DFT results

With r²SCAN, we obtain for CsSr2F5 (I4/mmm, tetragonal) a calculated energy gap of 6.57 eV.
Calculations on GaCl2I (C2/m, monoclinic) (at 4.5 GPa) with r2SCAN+D3(BJ) yield a calculated energy gap of 3.42 eV.
Calculations on MnAl2S2Se2 (P1) with evGW0@r2SCAN yield a calculated energy gap of 4.16 eV.
Calculations on Cs2LiInCl6 (Fm-3m, cubic) with HSE yield a calculated energy gap of 4.34 eV.
Calculations on Hf3S4Te2 (C2/m) with HSE06+D3(BJ) yield a calculated energy gap of 0.00 eV.
With RS-DDH, we obtain for K2Cd2SSe2 (C2/m, monoclinic) a calculated energy gap of 2.84 eV.
With HSE, we obtain for HfSnO4 (Cmmm) (-2.25% biaxial strain in the (100) plane) a calculated energy gap of 4.35 eV.
Calculations on Ba2SiGeO6 (P21, monoclinic) with evGW@r2SCAN yield a calculated energy gap of 7.17 eV.
With RS-DDH+SOC, we obtain for NaSr2LaSe4 (P2/m, monoclinic) (in the NaSr2LaS4 lattice) a calculated energy gap of 2.26 eV.
Experimentally, unstrained LiF (Fm-3m) has a band gap of 13.6 eV (direct). With DD-r2SCANH, we obtain for LiF (lithium fluoride) (under biaxial strain of +1.6% in the (110) plane, other dimensions fixed) a calculated energy gap of 15.21 eV.
With HSE, we obtain for KLiS (P63/mmc, hexagonal) a calculated energy gap of 3.79 eV.
With HSE, we obtain for CdSn2I6 (C2/m) (+1% uniaxial strain along [100]) a calculated energy gap of 2.22 eV.
As measured, BaSe3 (P-421m) has a band gap of 1.6 eV (powder, optical absorption edge). Calculations on BaSe3 (barium triselenide) (Aea2, orthorhombic) with PBEsol+D3(BJ) (remark: doubtful: the gap is so narrow that the bands may be crossed or inverted) yield a calculated energy gap of 0.13 eV.
With rVV10, we obtain for PdTeSe (P21/c, monoclinic) (uniaxially strained by +0.8% along [010]) a calculated energy gap of 0.00 eV.
Experimentally, Cu2ZnSnSe4 (I-4) has a band gap of 1.0 eV (direct). With HISS+SOC, we obtain for kesterite-type copper zinc tin selenide a calculated energy gap of 1.09 eV.
Calculations on Sc3IrGa2Al3 (P-62m, hexagonal) with HSE12s+SOC yield a calculated energy gap of 0.00 eV.
With r2SCANh, we obtain for Al2B3P4Sb (R3m, rhombohedral) a calculated energy gap of 1.16 eV.
With HSEsol+SOC, we obtain for Ru3RhSn8 (P422, tetragonal) (biaxial ε∥ = +2%, (100) plane) a calculated energy gap of 0.00 eV.
With HSE, we obtain for CaAl2C2 (P-3m1, trigonal) (at 2 GPa) a calculated energy gap of 1.62 eV.
With HSE, we obtain for LaCuO3 (Ama2) a calculated energy gap of 2.48 eV.
With HSE, we obtain for Pb5SeTe4 (C2/m, monoclinic) (biaxial ε∥ = +3%, (010) plane) a calculated energy gap of 0.90 eV.
Calculations on B4PAsSb2 (Pmm2, orthorhombic) (at 6 GPa) with HSE yield a calculated energy gap of 0.79 eV.
With rMS-RPBEl, we obtain for CaHfSb (P4/nmm, tetragonal) a calculated energy gap of 0.00 eV.
With B3LYP, we obtain for In3Al2P2As3 (R3m, rhombohedral) a calculated energy gap of 1.21 eV.